Simulation summary

## ZrO2 in C2/m, no. 12
PBE results
calculated least direct gap: 4.58 eV
expt.: ZrO2 (monoclinic, P21/c): smallest direct gap = 5.3 eV (electron energy loss spectroscopy)